With DFT (r2SCAN), we obtain for 211 MAX phase Nb₂AlC a near-Fermi-level density of states (DOS, window half-width ≈ 0.2 eV) of 0.368 states/eV per atom. Calculations on eskolaite (chromia) with DFT-PBEsol (remark: doubtful) yield a mh* (harmonic average over directions) of 2.485 m_0. Calculations on Ca₂ScNbO₆ (Pmm2) with DFT-PBEsol yield an elastic-constant Debye temperature TD of 477.2 K. With CHGNet 0.3.0+D3(BJ) (machine-learned potential), we obtain for Hf₂SSe₃ (P3̄m1) a mean atomic volume of 23.2 Å^3/atom. With r2SCAN+D3(BJ), we obtain for CuI (copper(I) iodide) (P3m1) (biaxial ε∥ = -1%, (0001) plane) a CBM effective mass of 0.24 m_0. Experiment gives unstrained CuI (F-43m) an electron mass of 0.33 m_e (from emission band temperature shift, exciton-electron collision emission). With DFT (r2SCAN), we obtain for MoNbN2 (P-6m2) (+3.38% shear strain between [0001] and [11-20]) a near-Fermi-level density of states (DOS, window half-width ≈ 0.2 eV) of 0.452 states/eV per atom and a ⟨vF⟩ of 3.984 10⁵ m/s. With DFT-PBEsol, we obtain for Hf2CrN3 (P-3m1) (remark: not the ground state) a calculated bandgap of 0.00 eV. With PET-MAD-S 1.6 (machine-learned potential), we obtain for HfNbO4 (P-4m2) (+1% biaxial strain in the (001) plane) a mean atomic volume of 10.9 Å^3/atom. Calculations on CoPd (R3̄m) with DFT-PBEsol yield a near-Fermi-level density of states (DOS, window half-width ≈ 0.2 eV) of 1.097 states/eV per atom, a ⟨vF⟩ of 3.546 10⁵ m/s, a spin polarisation of the electronic states near the Fermi level of -74.01 % and a largest atomic spin magnetic moment of 1.882 Bohr magnetons. As measured, CoPd (alloy, Fm-3m) has an ordered moment of 2 μB (for Co, neutron diffuse scattering). With Tersoff (force field), we obtain for SiGe (R3̄m) a bulk modulus of 86 GPa. Calculations on Al₂HfCN₂ (I4/mmm) with DFT-PBEsol yield a mean atomic volume of 10.0 Å^3/atom. Calculations on MgMnTi₂O₆ (R3) with DFT-PBE yield a magnetic moment of 0.50 μB per atom.